With PBEsol, we obtain for CoOsIr [P-3m1] a calculated E<sub>g</sub> of 0.0 eV.

Calculations on FrInSe<sub>2</sub> [C2/c] with r2SCANh yield a calculated E<sub>g</sub> of 2.9 eV.

Calculations on NiC<sub>4</sub>Bi<sub>2</sub> [P2<sub>1</sub>/m] with HSE06 yield a calculated E<sub>g</sub> of 0.0 eV.

With HSE06, we obtain for tetragonal Na3PS4 [P-421c] a calculated E<sub>g</sub> of 3.3 eV. In experiments on it, the band gap is 4.05 eV (powder, UV-vis diffuse reflectance).

With r2SCAN+U, we obtain for Ca<sub>3</sub>LaMn<sub>3</sub>O<sub>9</sub> [P1] a calculated E<sub>g</sub> of 1.3 eV.

With HSE06, we obtain for Tl<sub>2</sub>Zn<sub>3</sub>Se<sub>4</sub> [Ibam] a calculated E<sub>g</sub> of 1.9 eV.

Calculations on RhSbP [P2<sub>1</sub>/c] with HSE06 yield a calculated E<sub>g</sub> of 0.7 eV.

Calculations on CuMg<sub>2</sub>InSe<sub>4</sub> [Pmn2<sub>1</sub>] with HSE06 yield a calculated E<sub>g</sub> of 1.9 eV.

Calculations on CsTaS3 [Cmc21] with HSE06 yield a calculated E<sub>g</sub> of 1.1 eV.

Calculations on CsV<sub>2</sub>F<sub>6</sub> [Imma] with PBE+U yield a calculated E<sub>g</sub> of 0.0 eV.

Calculations on RbTaSe<sub>3</sub> [Cmc2<sub>1</sub>] with HSE06 yield a calculated E<sub>g</sub> of 0.1 eV.

Calculations on Ba<sub>2</sub>OI<sub>2</sub> [Ibam] with HSE06 yield a calculated E<sub>g</sub> of 4.1 eV.

With r2SCAN+U, we obtain for V<sub>3</sub>Mo<sub>2</sub>O<sub>6</sub> [C2/m] a calculated E<sub>g</sub> of 1.6 eV.

With HSE06, we obtain for LiLuO<sub>2</sub> [P2<sub>1</sub>/c] a calculated E<sub>g</sub> of 5.8 eV.

Calculations on HgPt<sub>2</sub>I<sub>6</sub> [P-1] with HSE06 yield a calculated E<sub>g</sub> of 1.8 eV.

With HSE06, we obtain for BaIn4Te3 [I4/mcm] a calculated E<sub>g</sub> of 0.0 eV.

Calculations on Pb<sub>2</sub>Ni<sub>3</sub>O<sub>8</sub> [C2/m] with r2SCAN+U yield a calculated E<sub>g</sub> of 1.4 eV.

Calculations on POI<sub>3</sub> [C2/m] with HSE06 yield a calculated E<sub>g</sub> of 2.7 eV.

With r²SCAN, we obtain for NpAu<sub>2</sub>Ge<sub>2</sub> [C2/m] a calculated E<sub>g</sub> of 0.0 eV.

With r2SCAN+rVV10, we obtain for SnClF [Pnma] a calculated E<sub>g</sub> of 3.7 eV.

With HSE06, we obtain for CsMnPO<sub>4</sub> [Pna2<sub>1</sub>] a calculated E<sub>g</sub> of 5.0 eV.

Calculations on LuZrFe4 [F-43m] with r²SCAN yield a calculated E<sub>g</sub> of 0.0 eV.

Calculations on MnFe2S4 [Pc] with HSE06 yield a calculated E<sub>g</sub> of 2.3 eV.

Calculations on BaMgTiO<sub>4</sub> [I-4] with HSE06 yield a calculated E<sub>g</sub> of 6.1 eV.

Calculations on Rh<sub>3</sub>Te<sub>4</sub> [C2/m] with optB86b-vdW yield a calculated E<sub>g</sub> of 0.0 eV. In experiments on it, the band gap is 0 eV (Cr3S4 type, metallic, no gap).

Calculations on Bi<sub>4</sub>Th<sub>3</sub>O<sub>8</sub>S<sub>4</sub> [I4/mmm] with HSE06 yield a calculated E<sub>g</sub> of 1.3 eV.

With GW (G₀W₀@HSE06), we obtain for LiCaH<sub>3</sub> [R-3c] a calculated E<sub>g</sub> of 4.7 eV.

With HSE06, we obtain for AgIr(PO<sub>4</sub>)<sub>2</sub> [P-1] a calculated E<sub>g</sub> of 1.3 eV.

Calculations on Cl<sub>2</sub>O [I4<sub>1</sub>/amd] with HSE06 yield a calculated E<sub>g</sub> of 2.8 eV.

Calculations on Tl2BaPbTe4 [I-42m] with HSE06 yield a calculated E<sub>g</sub> of 0.0 eV.

With PBE, we obtain for Ba<sub>2</sub>SiS<sub>4</sub> [P2<sub>1</sub>/m] a calculated E<sub>g</sub> of 3.1 eV.

With r2SCAN+D4, we obtain for C<sub>3</sub>H<sub>3</sub>S<sub>2</sub>Br [P2<sub>1</sub>/m] a calculated E<sub>g</sub> of 1.6 eV.